First-principles data

rSCAN run on GdScO3 (space group P3m1) finished: magnetic moment = 1.40 μB per atom
DFT-r2SCAN run on Co2Pd (space group P-3m1) finished: magnetic moment = 1.36 μB per atom
DFT-PBE run on CoFe2 (space group Fmmm), -3% biaxial strain in the (001) plane finished: magnetic moment = 2.26 μB per atom
WC run on Fe3Pt (space group R-3m) finished: magnetic moment = 2.10 μB per atom; vs experiment: Fe0.75Pt0.25 (Pm-3m): saturation moment per atom 2.15 μB
DFT-PBE run on Sr2RuSnO6 (space group P4/mmm), at 4 GPa (remark: not the ground state; doubtful) finished: magnetic moment = 0.18 μB per atom
DFT (LDA) run on Mn6AgZnN2 (space group P4/mmm), +3% uniaxial strain along [110] finished: magnetic moment = 0.88 μB per atom
PBE+U run on Ba2InCrO5 (space group Ima2) finished: magnetic moment = 0.00 μB per atom
DFT-PBEsol run on Mg2RuO4 (space group Cmce) finished: magnetic moment = 0.28 μB per atom
DFT-PBEsol run on rutile CrO2 (space group P4_2/mnm) finished: magnetic moment = 0.67 μB per atom; vs experiment: saturation moment per atom 0.667 μB (0 K)
DFT-PBE run on Fe3Co3Zn2C2 (space group P4mm), +2% biaxial strain in the (001) plane finished: magnetic moment = 0.54 μB per atom
PBE+U run on Li2Co2O3 (space group P4_32_12) finished: magnetic moment = 0.00 μB per atom
BLYP run on Ti2CoCu (space group P4/mmm), +2.25% shear strain between [100] and [001] (remark: doubtful) finished: magnetic moment = 0.05 μB per atom
PBE+U run on weberite-type Gd3TaO7 (space group C222_1) finished: magnetic moment = 1.91 μB per atom
DFT-PBE run on MnFeCo2 (space group P4/mmm) finished: magnetic moment = 2.24 μB per atom
DFT-r2SCAN run on L12 Fe3Ga finished: magnetic moment = 1.80 μB per atom
DFT-r2SCAN run on Rb2TlCrF6 (space group Fm-3m) finished: magnetic moment = 0.30 μB per atom
vdW-DF-C09 run on CdCoO2 (space group Pmmm), at 4.5 GPa finished: magnetic moment = 0.00 μB per atom
DFT (LDA) run on MnFeGe2 (space group P2_1), -0.8% uniaxial strain along [100] finished: magnetic moment = 0.74 μB per atom
DFT-PBE run on PdRuFe4 (space group Cmme) finished: magnetic moment = 1.89 μB per atom
DFT-PBEsol run on IrNi2Cu (space group P4/mmm) finished: magnetic moment = 0.31 μB per atom
DFT-HSE06 run on monoclinic NiWO4, -1.2% uniaxial strain along [001] finished: magnetic moment = 0.33 μB per atom
DFT (LDA) run on PdNi9Al2 (space group P4/mmm), -2% biaxial strain in the (001) plane (remark: doubtful) finished: magnetic moment = 0.20 μB per atom
DFT-PBEsol run on CoNi (space group P4/mmm), -0.75% biaxial strain in the (001) plane finished: magnetic moment = 1.10 μB per atom; vs experiment: unstrained CoNi (alloy, Fm-3m): saturation moment per atom 1.235 μB (magnetic induction)
PBE+U run on FeF3 (space group Pm-3m), +1.6% biaxial strain in the (001) plane finished: magnetic moment = 1.25 μB per atom